DFT results

Ag11Sb (P-3m1) / DFT (r2SCAN) / volume: 18 Å³/atom
CsAuF6 (R-3m) / DFT (r2SCAN) / volume: 19 Å³/atom
SnSe2 (P-3c1) / r²SCAN+rVV10 / volume: 28 Å³/atom [measured: SnSe2 (P-3m1): volume = 25.64 Å³/atom (diffraction)]
BaCuN (P42/mmc) / DFT (r2SCAN) / volume: 19 Å³/atom [measured: BaCuN (C2/c): volume = 20.67 Å³/atom (diffraction)]
Ca2YPt (P2_1/c) / DFT (r2SCAN) / volume: 31 Å³/atom
LaIr2Al2 (P4/nmm) / DFT (r2SCAN) / volume: 19 Å³/atom
Ca2H3Br (P-3m1) / DFT (r2SCAN) / volume: 15 Å³/atom
HfSnO4 (P2_12_12) / DFT (r2SCAN) / volume: 12 Å³/atom
PuNiSi3 (P2/m) / DFT (r2SCAN) / volume: 16 Å³/atom
NbCoP (Pnma) / DFT (r2SCAN) / volume: 13 Å³/atom
Tb2LuPt (Pnma) / DFT (r2SCAN) / volume: 27 Å³/atom
rhombohedral NaN3 / r²SCAN+rVV10 / volume: 14 Å³/atom
Li3AgTe2 (Pn-3m) / DFT (r2SCAN) / volume: 24 Å³/atom
Na3BaLaO4 (P2_1/m) / DFT (r2SCAN) / volume: 17 Å³/atom
BaOs2SiP (I4mm) / DFT-PBE / volume: 20 Å³/atom
B2SeS (C2/m) / r²SCAN+D4 / volume: 15 Å³/atom
LaPdBi (P6_3mc) / r²SCAN+rVV10 / volume: 26 Å³/atom
UO2Br2 (Cmce) / r²SCAN+rVV10 / volume: 27 Å³/atom
SnGeSeS (P2_1/m) / r²SCAN+rVV10 / volume: 24 Å³/atom
Ir2Si (Fm-3m) / DFT (r2SCAN) / volume: 15 Å³/atom
DyMgCoNi3 (R3m) / DFT (r2SCAN) / volume: 14 Å³/atom
Cs2LiScCl6 (R-3m) / r²SCAN+rVV10 / volume: 27 Å³/atom [measured: volume = 27.66 Å³/atom (diffraction)]
InNbTeO5(TeO3) (Pca2_1) / DFT (r2SCAN) / volume: 13 Å³/atom [measured: volume = 13.19 Å³/atom (298 K, diffraction)]
La4Ni2CdSn (I4/mcm) / DFT (r2SCAN) / volume: 28 Å³/atom
PrMnSi (P4/nmm) / DFT (r2SCAN) / volume: 21 Å³/atom
half-Heusler ScRhTe / r²SCAN+D4 / volume: 20 Å³/atom
AgIn5S8 (F-43m) / DFT (r2SCAN) / volume: 23 Å³/atom
CuThNTe (P4/nmm) / r²SCAN+rVV10 / volume: 20 Å³/atom
BaSr2TiO5 (P4/mmm) / DFT-PBEsol / volume: 15 Å³/atom
K2Cu10S7 (C2) / DFT (r2SCAN) / volume: 17 Å³/atom
BaAg2Al2 (I4/mmm) / DFT-PBE / volume: 24 Å³/atom
KCuTe (P4/nmm) / r²SCAN+rVV10 / volume: 26 Å³/atom [measured: KCuTe (P63/mmc): volume = 28.57 Å³/atom (diffraction)]